InSb (Cmcm), +1.2% biaxial strain in the (010) plane
functional: DFT (r2SCAN)
remark: doubtful: the k-mesh, or the interpolation on it, may be too coarse; without LO-TO splitting
highest Γ-point phonon frequency: 158 1/cm
observed: unstrained InSb (zincblende, F-43m): highest zone-centre phonon = 179.6 cm⁻¹ (300 K, polarized micro-Raman)

CuV2O6 (P-1), uniaxial strain ε = -1% along [001]
functional: hybrid DFT (HSE06)
remark: without LO-TO splitting
highest Γ-point phonon frequency: 1039 1/cm

TaC (Cmcm), cell parameters taken from TaB
functional: PET-MAD-S 1.6 (machine-learned potential)
remark: without LO-TO splitting
highest Γ-point phonon frequency: 520 1/cm

Hf2PtS4Se2 (C2/m)
functional: PET-MAD-S 1.6+D3(BJ) (machine-learned potential)
remark: without LO-TO splitting
highest Γ-point phonon frequency: 323 1/cm

cubic antiperovskite Sr3GeO (Pm-3m)
functional: DFT (LDA)
remark: without LO-TO splitting
highest Γ-point phonon frequency: 301 1/cm

HfS (I41md)
functional: CHGNet 0.3.0 (machine-learned potential)
remark: without LO-TO splitting
highest Γ-point phonon frequency: 265 1/cm

KLaS2 (R-3m), uniaxial strain ε = +1.5% along [1-100]
functional: DFT (PBEsol)
remark: without LO-TO splitting
highest Γ-point phonon frequency: 236 1/cm

Rb2SrCdAs2 (P-4m2)
functional: PET-MAD-S 1.6 (machine-learned potential)
remark: without LO-TO splitting
highest Γ-point phonon frequency: 190 1/cm